Crystal; Symmetry; System; experiment; Theory; Remark; Result
β-Sn; -; -1% (001) biaxial strain; -; PBE+D3; -; "electronic DOS in a window of about ±0.2 eV centered on the Fermi energy 0.455 states/eV per atom; mean magnitude of the group velocity on the Fermi surface 12.95 10⁵ m/s"
CsCl-type RuTi; -; -; -; r2SCAN; -; "electronic DOS in a window of about ±0.2 eV centered on the Fermi energy 0.222 states/eV per atom; mean magnitude of the group velocity on the Fermi surface 7.463 10⁵ m/s; G_VRH 118.8 GPa; Young's modulus (Voigt–Reuss–Hill average) 304.2 GPa; single-crystal elastic constant C11 456.5 GPa; single-crystal elastic constant C12 117.8 GPa"
Hf3 N5 W2; R-3m, No. 166; -; -; revPBE; -; electronic DOS in a window of about ±0.2 eV centered on the Fermi energy 0.401 states/eV per atom
ordered GeS1.5Se0.5; P3m1, No. 156; -; -; PBE+D3(BJ); -; electronic DOS in a window of about ±0.2 eV centered on the Fermi energy 0.148 states/eV per atom
I1 Ni8 P1; P-4, No. 81; -; -; r2SCAN; doubtful; electronic DOS in a window of about ±0.2 eV centered on the Fermi energy 0.700 states/eV per atom
Fe1 Si1; P6_3/mmc, No. 194; -; -; LAK; -; "electronic DOS in a window of about ±0.2 eV centered on the Fermi energy 0.603 states/eV per atom; mean magnitude of the group velocity on the Fermi surface 4.357 10⁵ m/s; spin polarization near the Fermi level -40.17 %; max. atomic spin moment ms 2.408 Bohr magnetons"
Ga1 Pb3; P6_3/mmc, No. 194; +3% (0001) biaxial strain; -; PBE; -; "electronic DOS in a window of about ±0.2 eV centered on the Fermi energy 0.596 states/eV per atom; mean biaxial stress (tension positive) 1.546 GPa"
Na3Sb; Pmm2; at 2 GPa; -; LAK; doubtful; "electronic DOS in a window of about ±0.2 eV centered on the Fermi energy 0.180 states/eV per atom; mean magnitude of the group velocity on the Fermi surface 7.726 10⁵ m/s"
C1 Nb1 V1; P3m1, No. 156; -; -; PBE; -; electronic DOS in a window of about ±0.2 eV centered on the Fermi energy 0.573 states/eV per atom
Nb1 O6 Sr2 Zr1; I4/m, No. 87; -2.4% (100) biaxial strain; -; PBEsol; -; electronic DOS in a window of about ±0.2 eV centered on the Fermi energy 0.232 states/eV per atom
C1 Mn3 Sn1; Pm-3m, No. 221; +2.4% (111) biaxial strain; unstrained C1 Mn3 Sn1 (cubic antiperovskite, Pm-3m): ordered moment 2.5 μB (for Mn, 6 K, neutron powder diffraction); PBEsol; -; "electronic DOS in a window of about ±0.2 eV centered on the Fermi energy 0.811 states/eV per atom; spin polarization near the Fermi level -35.47 %; max. atomic spin moment ms 1.113 Bohr magnetons; mean biaxial stress (tension positive) 8.883 GPa"
Ni1 Pt1 Si1; F-43m, No. 216; -1.5% (110) biaxial strain; -; vdW-DF2; -; "electronic DOS in a window of about ±0.2 eV centered on the Fermi energy 0.485 states/eV per atom; mean magnitude of the group velocity on the Fermi surface 5.880 10⁵ m/s"